* Ca₃Fe₂PbO₉ in P-3m1, on the lattice of Ba3Fe2PbO9: r2SCAN meta-GGA DOS within ~0.4 eV of EF 0.141 states/eV per atom, spin polarization P close to the Fermi level 50.00 %, highest spin moment of any atom 3.474 μB
* Rb₂ZnH₄ in I4/mmm: GGA-PBEsol (remark: without LO-TO splitting) highest optical phonon frequency at Γ 1097 cm^-1
* Ba₂ScBiO₆ in R-3, on the lattice of Pb2ScBiO6: TPSS calculated lowest direct bandgap 2.147 eV
* ordered C₂Se₀.₅S₂.₅ in Pc, at 2 GPa: r2SCAN+D3(BJ) a-axis lattice constant 3.796 Å, unit-cell parameter b 10.70 Å, lattice parameter c 8.812 Å, mass per unit volume 2.728 g/cm3, average nearest-neighbor distance ⟨dNN⟩ 1.641 Å, first-shell ⟨d⟩ at the Se site 1.794 Å
* YAgAl in P-62m: GGA-PBEsol DOS within ~0.2 eV of EF 0.624 states/eV per atom, energy per atom referenced to the Imm2 structure 12.17 meV/atom
* Mn3Co2Ni7 in Pmmm: MEAM (force field) V/N 11 A^3/atom
* Ni₂AgCu₅ in Pmm2: r2SCAN meta-GGA DOS within ~0.2 eV of EF 0.483 states/eV per atom
* Pb₃WO₆ in Fm-3m, at 6 GPa: r2SCAN meta-GGA V/N 15 A^3/atom
* L12 Fe₃Ge, -2% uniaxial strain along [001]: r2SCAN meta-GGA (remark: doubtful) V/N 12 A^3/atom [measured: unstrained Fe3Ge (P63/mmc): volume = 12.21 Å³/atom (diffraction)]
* Al6P2AsSb3 in P3m1: PBEsol+D3(BJ) V/N 25 A^3/atom
* HfFe₃PtNi in Pmm2, at 2.5 GPa: HSE06 hybrid DFT (remark: doubtful) V/N 14 A^3/atom
* Ga₃AlSbAs₃ in P3m1: PET-OMat-S (machine-learned potential) elastic stiffness constant C44 28.03 GPa, ν_VRH 0.249, hardness (Vickers, empirical estimate) 4.957 GPa, longitudinal acoustic velocity (polycrystalline average) 4.529 km s⁻¹, polycrystalline shear wave velocity 2.618 km s⁻¹, Debye temperature derived from elastic moduli 294.9 K
* Zr4N5 in C2/m: N12 (remark: doubtful: it includes the strain energy of another functional's geometry) E_f -1.5 eV atom⁻¹
* V5CoSi2 in P-4m2, +3.6% uniaxial strain along [110], other dimensions held: MACE-MPA-0 (machine-learned potential) strain energy 15.43 meV/atom, uniaxial stress (+ tensile, − compressive) 10.53 GPa
* Zr₆CSn in R-3: HSE06 hybrid DFT calculated band gap 0.0 eV
* Cd₃Be₅S₄Se₄ in P3m1: r2SCAN meta-GGA V/N 20 A^3/atom